Computed values

Task: estimate the r2SCAN result for Ti₆Ge (space group C2/m).
Answer: formation energy per atom -0.2 eV per atom

Q: What does AFQMC on cohesion (with the RPA's size correction) give for zinc hexathiohypodiphosphate (Zn₂P₂S₆) (space group C2/m)?
A: The auxiliary-field QMC cohesive energy E_coh is 3.33 eV per atom and the correlation fraction of the cohesive energy (E_coh^corr/E_coh) is 51 %.

Task: estimate the HSE06 result for BiTiOsO₆ (space group P1).
Answer: theoretical bandgap 2.1 eV

Task: estimate the r2SCAN+rVV10 result for Sc2Si2N4Se (space group P4/n).
Answer: formation energy per atom -1.5 eV per atom

Task: estimate the r2SCAN+rVV10 result for MnTe (space group P-3m1).
Answer: magnetic moment 0.0 μB/atom

Task: estimate the r2SCANh result for ScBe₄C₂N (space group R3m).
Answer: formation energy per atom -0.7 eV per atom

Task: estimate the LDA result for LiZn2ScS4 (space group P3m1) (compare: mixture).
Answer: DFT-LDA atomic volume 17.76 A^3/atom and LDA formation energy -1.336 eV per atom

Q: What does r2SCAN give for Ba₂AlAtO₆ (space group Fm-3m)?
A: The theoretical bandgap is 3.0 eV.

Q: What does r2SCAN+U give for BaCuFeF₆ (space group Pnma)?
A: The volumetric mass density is 4.94 g/cm^3 and the DOS at the Fermi level is 0.193 per eV per atom.

Task: estimate the r2SCAN+rVV10 result for Al₂MoSe₄ (space group P6₃/mmc).
Answer: formation energy per atom -0.6 eV per atom

Q: What does r2SCAN+rVV10 give for NaBi (space group P4/mmm)?
A: The compression modulus is 34 GPa.

Task: estimate the PBEsol+DMFT at 600 K with a fixed double counting result for Ti₈C₅ (space group R-3m).
Answer: magnetic-ion contribution to the states at the poorer edge of the DMFT gap (0 if there is no gap or a wide band sets it) 0.00 %

In experiments on Gd2CuO4 (I4/mmm), the volume is 12.75 Å³/atom (diffraction).
Q: What does r2SCAN+U give for gadolinium copper oxide (Gd₂CuO₄) (space group I4/mmm)?
A: The mean atomic volume is 13 A^3/atom.

Q: What does r2SCAN give for LaY₂Fe₄Rh₂GeSi₅ (space group Cmcm)?
A: The magnetic moment is 0.7 μB/atom.

Task: estimate the r2SCAN+rVV10 result for LaVP2 (space group Pcca).
Answer: largest atom-resolved magnetic moment 1.09 Bohr magnetons, magnetization 0.05 T and abs(P(E_F)) 0.00 %

In the lab, SiC (hexagonal, P63mc) shows a mean surface energy of 3 J/m².
Q: What does r2SCAN+rVV10 give for a (100)-oriented surface of zincblende carborundum (remark: may be polar)?
A: The surface energy is 3.8 J/m2.

Task: estimate the r2SCAN result for Ni7Fe2Si3O16 (space group R3m).
Answer: compression modulus 215 GPa

Q: What does r2SCAN give for Ba₂SnMo₂N₄ (space group P2₁)?
A: The mean atomic volume is 21 A^3/atom.

Q: What does r2SCAN give for zircon-type ScVO4 (space group I41/amd)?
A: The formation energy per atom is -3.1 eV per atom.

Q: What does r2SCANh give for NaUTaO₆ (space group Pnma)?
A: The mean atomic volume is 17 A^3/atom.

Task: estimate the r2SCAN+rVV10 result for Ge₂MoO₇ (space group P2₁/c).
Answer: volumetric mass density 5.80 g/cm^3, energy above the convex hull of competing phases 111 meV atom⁻¹ and energy of cohesion 5.27 eV per atom

Q: What does r2SCAN, by a search for non-collinear orders give for Mn₂NiGe (space group I-4m2)?
A: The net moment μ_net with unconstrained spin directions is 0.00 μB per formula unit.

Q: What does HSE06 give for MoF₆·H₂O (space group C2)?
A: The theoretical smallest direct band-gap energy E_g,dir is 4.64 eV.

Task: estimate the r2SCAN result for Fe₇CoRh₆ (space group R-3).
Answer: magnetic moment 2.2 μB/atom

Task: estimate the r2SCAN result for AgHf2O3(BO3) (space group Pc).
Answer: formation energy per atom -2.8 eV per atom

Task: estimate the r2SCAN result for CoZnB (space group P6/mmm).
Answer: mean atomic volume 12 A^3/atom

Task: estimate the r2SCAN result for CuMnFeO4 (space group P4122).
Answer: theoretical bandgap 0.8 eV

Task: estimate the r2SCAN+U+rVV10 result for HgMnF₅ (space group C2/c).
Answer: magnetic moment 0.0 μB/atom

Task: estimate the r2SCAN result for LaPtAu (space group P-62m).
Answer: shear modulus 14.1 GPa and Young modulus 40.4 GPa

Q: What does r2SCAN give for the (100) surface of MnFe2Pd (space group Immm)?
A: The surface energy is 2.0 J/m2.

Task: estimate the r2SCAN+rVV10 result for Nd2Pd3Sb4 (space group P21/m).
Answer: volumetric mass density 8.73 g/cm^3, energy above the convex hull of competing phases 24 meV atom⁻¹ and DOS at the Fermi level 0.43 per eV per atom

Task: estimate the r2SCAN result for LuCoC (space group P4/nmm).
Answer: largest atom-resolved magnetic moment 1.92 Bohr magnetons, magnetization 0.63 T, abs(P(E_F)) 9 % and energy change from FM to the most stable non-FM ordering 21 meV per magnetic atom